compound & symmetry & case & theory & remark & theoretical minimum direct band gap [eV] & observed \\
\hline
WMoS$_2$Se$_2$ & Pm & under biaxial strain of +3% in the (001) plane & HSE06@PBE & - & 1.737 & WMoS2Se2 (alloy, P63/mmc): optical gap 1.74 eV (nanostructure, UV-Vis absorbance) \\
RbO$_3$Br & R3m & - & GW (G0W0 from PBE) & - & 6.194 & - \\
Sc$_2$InN$_3$ & P$\bar{3}$m1 & - & SCAN & - & 1.487 & - \\
InGa7PAs7 & Cm & - & hybrid DFT (HSE06) & - & 0.906 & - \\
GeBi$_2$Te$_4$ & - & 2D sheet & DFT (PBEsol) & - & 1.138 & - \\
HgZnSiTe4 & I-4 & - & hybrid DFT (HSE06) & - & 1.770 & - \\
In$_2$Ga$_6$Se$_5$S$_3$ & P3m1 & ε$_{biax}$ = -2.25% in the (0001) plane, all other strains zero & vdW-DF-cx & - & 1.167 & - \\
SnSi$_3$C$_4$ & P$\bar{4}$3m & under biaxial strain of -0.5% in the (111) plane & PBE0@PBE & - & 3.142 & - \\
VInSr2S6 & Pmm2 & - & PBEsol0 & - & 1.868 & - \\
Cs$_2$TiF$_6$ (cesium hexafluorotitanate) & P$\bar{3}$m1 & - & GW (G0W0 from PBE) & - & 8.834 & - \\
B1 lithium bromide & - & - & hybrid DFT (HSE06) & - & 5.999 & band gap 7.6 eV \\
HfZrO$_4$ (HZO) & Pc & under uniaxial strain of +0.5% in the [001] direction & DFT (PBE) & - & 4.150 & - \\
InAlN$_2$ & I$\bar{4}$2d & - & GW (G0W0 from PBE) & - & 2.389 & Al0.5In0.5N (alloy, wurtzite, P63mc): optical gap 2.56 eV (film, sputtered on sapphire, degenerate n-type 10^20-10^21 cm-3, Burstein-Moss shifted) \\
Cs$_3$BiSbBr$_9$ & P3m1 & under uniaxial strain of -1.2% in the [1$\bar{1}$00] direction & DFT (PBE) & - & 2.327 & - \\
Zr$_2$GeSiO$_8$ & Cmm2 & - & DFT (PBE) & - & 2.278 & - \\
PbCd$_5$S$_2$Se$_4$ & Cm & +1.5% [010] uniaxial strain, lateral dimensions fixed & PBE0 & - & 2.817 & - \\
Al2GaP2As & P3m1 & +2% uniaxial strain along [11-20], other dimensions held & DFT (PBEsol) & - & 1.316 & - \\
Mg2SnSiAs4 & I-4 & -2% biaxial strain in the (110) plane & hybrid DFT (HSE06) & - & 1.915 & - \\
CaMg$_2$Bi$_2$ & P$\bar{3}$m1 & - & GW (G0W0 from PBE) & - & 1.109 & - \\
ScGaAl$_2$O$_6$ & R3 & - & rSCAN & - & 5.185 & - \\
ScGa$_3$N$_4$ & Pm$\bar{3}$m & - & PBE0 & - & 2.040 & - \\
Na3AlP2 & C2/c & -4.5% biaxial strain in the (001) plane, other dimensions held & HSE06@PBE & - & 2.706 & - \\
TiO$_2$ (titanium dioxide) & P4$_2$/nmc & at the lattice parameters of ZrO$_2$ & r2SCAN+rVV10 & - & 2.384 & unstrained TiO2 (anatase, I41/amd): smallest direct gap 3.5 eV \\
Li$_6$O$_2$ClBr & P4/mmm & under uniaxial strain of +1.2% in the [001] direction & DFT (PBE) & - & 4.568 & - \\
BaAlSiH & P3m1 & - & PBEsol+D3(BJ) & - & 1.235 & - \\
SnBrI & P3m1 & on the lattice of PbBrI & HSE06@PBE & - & 2.631 & - \\
PbZrO$_3$ (PZO) & Amm2 & under uniaxial strain of +2% in the [010] direction & GLLB-SC & - & 5.048 & - \\
rock-salt CsCl & Fm-3m & - & GW (G0W0 from PBE) & - & 7.656 & CsCl (Pm-3m): band gap 8.2 eV \\
Mo2SeTe3 & P3m1 & +2% uniaxial strain along [0001], other dimensions held & vdW-DF2 & - & 0.641 & - \\
B$_6$N$_5$P & P$\bar{6}$m2 & under 4 GPa & GFN1-xTB (tight binding) & doubtful: it relaxed to a cell whose proportions differ from the given one's by over 8% & 0.492 & - \\
MoSSe & P$\bar{3}$m1 & - & GFN1-xTB (tight binding) & doubtful: it relaxed to a cell whose proportions differ from the given one's by over 8% & 1.256 & - \\
K$_6$ZnSe$_4$ & P6$_3$mc & - & mBJ & - & 3.932 & - \\